Simulation summary

According to MS-B86bl, β-cristobalite SiO2 in I-42d (+3.6% shear strain between [110] and [001]) has a computed smallest valence-to-conduction band gap at the same k-point of 6.367 eV. Experiment gives unstrained SiO2 (P42/mnm) an optical gap of 8.75 eV (single crystal, 290 K, optical absorption threshold). According to RS-DDH, Ca6SnS8 in Fm-3m has a computed smallest valence-to-conduction band gap at the same k-point of 2.632 eV. At the DFT-HSE06 level, Pb6MgSe7 in I4/mmm, no. 139 shows a computed smallest valence-to-conduction band gap at the same k-point of 1.060 eV and a mh* (harmonic average over directions) of 0.234 m0. At the DFT-HSE06 level, KNa2AuS2 in Pnnm, no. 58 shows a computed smallest valence-to-conduction band gap at the same k-point of 3.274 eV, a mh* (harmonic average over directions) of 2.207 m0, a VRH shear modulus G of 7.17 GPa, a Young's modulus (Voigt–Reuss–Hill average) of 18.85 GPa, a Poisson's ratio νH in the Hill approximation of 0.314 and a longitudinal sound velocity vl (polycrystalline) of 2.806 km/s. According to DFT-HSE06, Ag2HgSnS4 in I-42m, no. 121 has a computed smallest valence-to-conduction band gap at the same k-point of 1.043 eV. In experiments on Ag2HgSnS4 (wurtzite-stannite, Pmn21), the band gap is 1.32 eV. At the DFT-HSE06 level, MgRuO4 in Pnc2, no. 30 ((001) in-plane biaxial strain of +0.8%) (remark: doubtful: it relaxed to a cell whose proportions differ from the given one's by over 8%) shows a computed smallest valence-to-conduction band gap at the same k-point of 1.097 eV, an energy relative to the unstrained structure of 0.997 meV per atom and a direction-averaged in-plane stress σip (positive for tension) of 1.845 GPa. According to PBEsol+D3(BJ), MgCdHg2Se4 in I-42m, no. 121 (uniaxial strain ∥ [100]: +1.6%, transverse dimensions constant) (remark: doubtful: the gap is so narrow that the bands may be crossed or inverted) has a computed smallest valence-to-conduction band gap at the same k-point of 0.105 eV. According to DFT-HSE06, Sr4PBiO in I4mm, no. 107 has a computed smallest valence-to-conduction band gap at the same k-point of 1.701 eV, a VRH shear modulus G of 29.40 GPa, a Young's modulus (Voigt–Reuss–Hill average) of 71.96 GPa, an elastic tensor component C11 of 86.80 GPa, an elastic tensor component C12 of 26.98 GPa and an elastic tensor component C13 of 21.44 GPa. According to DFT-HSE06, Al2Se3 in Cc (-2% biaxial strain in the (001) plane) has a computed smallest valence-to-conduction band gap at the same k-point of 2.948 eV, an energy relative to the unstrained structure of 4.226 meV per atom and a direction-averaged in-plane stress σip (positive for tension) of -1.422 GPa. Experimentally, unstrained Al2Se3 (α, monoclinic, Cc) has a band gap of 3.1 eV. At the PBEsol+D3(BJ) level, ordered AlP0.5As0.5 in P-4m2, no. 115 shows a computed smallest valence-to-conduction band gap at the same k-point of 1.288 eV. At the DFT-HSE06 level, ordered Ga0.5Al0.5N in P4/nmm, no. 129 ((001) in-plane biaxial strain of +1.6%) shows a computed smallest valence-to-conduction band gap at the same k-point of 3.283 eV. According to HISS+SOC, Cd2SnSiP4 in I-4 (-2.4% biaxial strain in the (110) plane) has a computed smallest valence-to-conduction band gap at the same k-point of 2.187 eV. According to DFT-HSE06, CdGa2Se4 (cadmium gallium selenide) in P-42m, no. 111 has a computed smallest valence-to-conduction band gap at the same k-point of 1.962 eV. When CdGa2Se4 (I-4) is measured, the smallest direct gap is 2.5 eV (photoconductivity). According to DFT-HSE06, AlScGe2O7 in C2 has a computed smallest valence-to-conduction band gap at the same k-point of 5.974 eV. At the DFT (LDA) level, MgSc2GeO6 in P-3m1, no. 164 ((0001) in-plane biaxial strain of -1.6%) (remark: doubtful: the gap is so narrow that the bands may be crossed or inverted) shows a computed smallest valence-to-conduction band gap at the same k-point of 0.131 eV. At the DFT-PBEsol level, Cu2ZnHfSe4 in I-4, no. 82 shows a computed smallest valence-to-conduction band gap at the same k-point of 1.353 eV. At the DFT-r2SCAN level, MgPbSeS in I41md, no. 109 (same cell size and shape as MgCdSeS) shows a computed smallest valence-to-conduction band gap at the same k-point of 0.820 eV. At the DFT-HSE06 level, Cd3HgZn2Se6 in P3m1, no. 156 (same cell size and shape as Cd3HgZn2S6) shows a computed smallest valence-to-conduction band gap at the same k-point of 1.519 eV. According to DFT-r2SCAN, LaIn2BiTe4 in P2/m, no. 10 (+3.6% biaxial strain in (001), no Poisson relaxation) (remark: doubtful: the gap is so narrow that the bands may be crossed or inverted) has a computed smallest valence-to-conduction band gap at the same k-point of 0.812 eV. According to DFT-HSE06, Cs2K3NaH4F2 in C2, no. 5 (+1.5% biaxial strain in (001), no Poisson relaxation) has a computed smallest valence-to-conduction band gap at the same k-point of 4.258 eV. According to r2SCANh, In4As2NP in Cm, no. 8 (under 2 GPa) has a computed smallest valence-to-conduction band gap at the same k-point of 0.199 eV. At the DFT-PBEsol level, BiSbV2O8 in P2 shows a computed smallest valence-to-conduction band gap at the same k-point of 2.462 eV. According to optB88-vdW, In4AlGaN6 in Pm, no. 6 has a computed smallest valence-to-conduction band gap at the same k-point of 0.252 eV. At the r2SCANh level, Al8As7Sb in P-4m2 shows a computed smallest valence-to-conduction band gap at the same k-point of 1.869 eV.